Task: estimate the r²SCAN result for trigonal La$_3$Mg$_2$NbO$_9$ (space group P$\bar{3}$m1, #164).
Answer: formation energy per atom -3.33 eV atom⁻¹

Q: What does r²SCAN give for rhombohedral Au$_4$Ti$_5$N$_4$ (space group R$\bar{3}$m, #166)?
A: The formation energy per atom is -1.28 eV atom⁻¹.

Q: What does r2SCAN+D4 give for SBr2 (space group Cc)?
A: The formation energy per atom is 0.06 eV atom⁻¹.

Task: estimate the r²SCAN result for 1T-LiTiSe$_2$ (space group P$\bar{3}$m1, #164).
Answer: formation energy per atom -1.42 eV atom⁻¹

Q: What does GGA-PBE give for hexagonal VPt$_3$ (space group P6$_3$/mmc, #194)?
A: The formation energy per atom is -0.45 eV atom⁻¹.
In the lab, VPt3 (I4/mmm) shows a formation enthalpy of -110 kJ/mol (direct synthesis calorimetry at 1473 K).

Q: What does r²SCAN give for tetragonal CoMn$_5$N$_4$ (space group P4/mmm, #123)?
A: The formation energy per atom is -0.49 eV atom⁻¹.

Task: estimate the r2SCAN+U result for trigonal SrNiWO$_6$ (space group P312, #149).
Answer: formation energy per atom -2.04 eV atom⁻¹

Task: estimate the r²SCAN result for tetragonal potassium perchlorate (KClO$_4$) (space group I4$_1$/a, #88).
Answer: formation energy per atom -0.72 eV atom⁻¹
In the lab, KClO4 (orthorhombic, Pnma) shows a formation enthalpy of -433.3 kJ/mol (298 K).

Task: estimate the r2SCAN+rVV10 result for tetragonal CaPdF$_4$ (space group I4/mcm, #140).
Answer: formation energy per atom -2.85 eV atom⁻¹

Q: What does GGA-PBE give for chalcopyrite cadmium silicon arsenide?
A: The formation energy per atom is -0.13 eV atom⁻¹.
As measured, CdSiAs2 (I-42d) has a formation enthalpy of -0.193 eV/atom.

Q: What does r²SCAN give for orthorhombic LiScCl$_3$ (space group Fddd, #70)?
A: The formation energy per atom is -2.08 eV atom⁻¹.

Q: What does r²SCAN give for monoclinic Si$_2$O$_4$N (space group Cm, #8)?
A: The formation energy per atom is -2.58 eV atom⁻¹.

Task: estimate the r²SCAN result for tetragonal cesium chromium trichloride (CsCrCl$_3$) (space group I4/mmm, #139).
Answer: formation energy per atom -1.49 eV atom⁻¹

Q: What does r2SCAN+rVV10 give for Mg4P2Te (space group R-3m)?
A: The formation energy per atom is -0.70 eV atom⁻¹.

Task: estimate the r²SCAN result for trigonal BaMgTi$_2$O$_6$ (space group P$\bar{3}$1m, #162).
Answer: formation energy per atom -3.23 eV atom⁻¹

Q: What does GGA-PBE give for monoclinic lead iodate (Pb(IO$_3$)$_2$) (space group C2/c, #15)?
A: The formation energy per atom is -0.54 eV atom⁻¹.
Experimentally, Pb(IO3)2 (phase not stated) has a formation enthalpy of -118.4 kcal/mol (298 K).